Computed values

[r2SCAN+rVV10] trigonal Li4CrSe2Br3 in P-3m1, No. 164: volume = 19.1 Å³/atom
[DFT-r2SCAN] cubic GdRh3Se in Pm-3m, No. 221: volume = 19.3 Å³/atom
[DFT-r2SCAN] orthorhombic MgPtAl2 in Cmcm, No. 63: volume = 17.2 Å³/atom
[HSEsol] hexagonal LaHTe in P6_3/mmc, No. 194: volume = 22.0 Å³/atom
[r2SCAN+rVV10] monoclinic Nb2V2O7F5 in Cm, No. 8: volume = 17.4 Å³/atom
[r2SCAN+D4] triclinic Si2H6Cl in P1, No. 1: volume = 15.1 Å³/atom
[r2SCAN+rVV10] trigonal Hf2NCl2 in P-3m1, No. 164: volume = 17.3 Å³/atom
[DFT-r2SCAN] tetragonal gold monoiodide (AuI) in P4_2/ncm, No. 138: volume = 34.6 Å³/atom; vs measured: volume 32.48 Å³/atom (diffraction)